HSE06 run on Sn₂KCsO₃ [R3̄m, rhombohedral] finished: theoretical least direct gap = 1.74 eV, theoretical band gap with spin-orbit coupling = 1.65 eV, theoretical least direct gap with spin-orbit coupling = 1.65 eV
HSE06 run on B20 RuGe [P2₁3, cubic] finished: theoretical least direct gap = 0.70 eV, theoretical band gap with spin-orbit coupling = 0.51 eV, theoretical least direct gap with spin-orbit coupling = 0.59 eV [lab value: band gap = 0.15 eV (B20 cubic, ceramic, electrical resistivity)]